DFT results

| Formula | Symmetry | System | Method | Remark | Result | experiment |
|---|---|---|---|---|---|---|
| TaSbO5 | Pm, No. 6 | - | HSE06@PBE | - | calculated Eg (direct) 4.005 eV | - |
| CoZnO2 | P3m1, No. 156 | - | PET-OMat-S (machine-learned potential) | - | atomic volume 12.4 Å³ per atom | - |
| InAlAsSb | Pmm2, No. 25 | uniaxial strain ∥ [001]: +2.4% | DFT (PBEsol) | without LO-TO splitting | highest optical phonon frequency at Γ 324 cm⁻¹ | - |
| wurtzite cadmium(II) telluride | - | +0.8% (0001) biaxial strain | Stillinger-Weber (force field) | - | atomic volume 34.8 Å³ per atom | unstrained CdTe (F-43m): volume = 34.01 Å³/atom (diffraction) |
| CuAu-ordered GaAlAs2 | P-4m2, No. 115 | uniaxial strain ∥ [100]: +3% | MACE-MPA-0 (machine-learned potential) | - | atomic volume 23.9 Å³ per atom | - |
| MoSSe | P63mc, No. 186 | - | GFN1-xTB (tight binding) | doubtful: it relaxed to a cell whose proportions differ from the given one's by over 8% | atomic volume 18.9 Å³ per atom | - |
| Ge3Si2C | P3m1, No. 156 | -1.5% (0001) biaxial strain | SCAN | - | DOS within ~0.2 eV of EF 0.082 states/eV per atom | - |
| cubic antiperovskite Ca3NSb | - | - | PBE0 | - | calculated E_gap 1.86 eV | - |
| HfZr2N3 | P-3m1, No. 164 | - | PET-OMat-S (machine-learned potential) | without LO-TO splitting | highest optical phonon frequency at Γ 624 cm⁻¹ | - |
| HfPtS4 | P2/m | +2% biaxial strain in the (100) plane | vdW-DF-C09 | without LO-TO splitting | highest optical phonon frequency at Γ 343 cm⁻¹ | - |
| SnPbSeTe | P4/mmm | +1.5% uniaxial strain along [001] | PET-OMAD-S (machine-learned potential) | - | strain-induced change in total energy 2.349 meV/atom; uniaxial normal stress (compression negative) 1.634 GPa | - |
| AgCoPdSn | Pm, No. 6 | - | PET-OMat-S (machine-learned potential) | - | B0 106 GPa | - |
| InAlCdO4 | R3m, No. 160 | - | hybrid DFT (HSE06) | - | calculated Eg (direct) 2.530 eV | - |
| Hf3S3Te2Se | P31m | +2% uniaxial strain along [11-20] | PBE+D3(BJ) | - | mean ε_trans -0.350 % | - |
| GdPt3 | Pm-3m, No. 221 | - | MACE-MPA-0 (machine-learned potential) | - | B0 180 GPa | - |
| rocksalt erbium monoantimonide | Fm-3m, No. 225 | - | WC | - | largest local spin magnetic moment μ_spin 2.564 μB | ordered moment = 7 μB (for Er) |
| Ta2AsP | Imm2, No. 44 | - | DFT (LDA) | - | calculated E_gap 0.00 eV | - |
| MgZn4O5 | I-4 | +2% biaxial strain in the (001) plane | rigid-ion Morse (force field) | - | atomic volume 11.8 Å³ per atom | - |
| Li2TaNbO6 | R-3, No. 148 | uniaxial strain ∥ [1-100]: +2% | DFT (PBEsol) | - | lattice parameter along the a axis 5.241 Å; c lattice constant 13.64 Å; ρ_calc 5.958 g/cm3; nearest-neighbor distance averaged over all atoms 1.985 Å; shortest Ta–X distance (X in the first shell) 1.981 Å; longest Ta–neighbour distance in the first coordination sphere 1.990 Å | - |
| rutile-type tungsten(IV) oxide | - | +1.6% (001) biaxial strain | DFT (PBE) | - | DOS within ~0.2 eV of EF 0.295 states/eV per atom; strain-induced change in total energy 11.68 meV/atom; average in-plane stress (tensile positive) 10.13 GPa | - |
| Al2O3 (aluminum(III) oxide) | R3m, No. 160 | under biaxial strain of +1.5% in the (0001) plane, other dimensions fixed | DFT (LDA) | - | calculated Eg (direct) 3.943 eV | unstrained Al2O3 (α, R-3c): band gap = 8.7 eV (single crystal) |
| SnGe2SeTe2 | P3m1, No. 156 | +1.8% [0001]/[1-100] shear strain | DFT (PBE) | - | strain-induced change in total energy 0.665 meV/atom; shear stress 0.412 GPa | - |
| ZnCdSc4O8 | F-43m, No. 216 | - | DFT (r2SCAN) | - | hole eff. mass (directional harmonic avg.) 0.992 mₑ | - |
| H2SnMoO6 | R-3 | - | GW (G₀W₀@PBE) | - | calculated Eg (direct) 2.788 eV | - |
| PdNi3Ge4 | P21/m | - | DFT (PBE) | - | DOS within ~0.4 eV of EF 0.337 states/eV per atom | - |
| MoReTe4 | P-6m2, No. 187 | - | DFT (LDA) | doubtful: it includes the strain energy of another functional's geometry | enthalpy of formation -0.05 eV per atom | - |
| GaAlN2 | Pmn21, No. 31 | -0.8% (001) biaxial strain | DFT (LDA) | - | CBM effective mass 0.26 mₑ | - |
| NaSbBr2Cl2 | Pm | +1% biaxial strain in the (100) plane | PBE+D3(BJ) | - | strain-induced change in total energy 0.508 meV/atom; average in-plane stress (tensile positive) 0.313 GPa | - |
| SrCa2Pd3O6 | Cmmm, No. 65 | - | MACE-MPA-0 (machine-learned potential) | without LO-TO splitting | highest optical phonon frequency at Γ 579 cm⁻¹ | - |
| CoAuNi2Ge4 | Pm | - | MACE-MPA-0 (machine-learned potential) | without LO-TO splitting | highest optical phonon frequency at Γ 252 cm⁻¹ | - |
| AuCu3Sn4 | P2/m, No. 10 | at 4.5 gigapascals | DFT (PBE) | - | longest Sn–neighbour distance in the first coordination sphere 2.819 Å; ΔV/V -5.106 % | - |
| ZnGeVO4 | Pnma | - | PBE+U | - | atomic volume 12.0 Å³ per atom | - |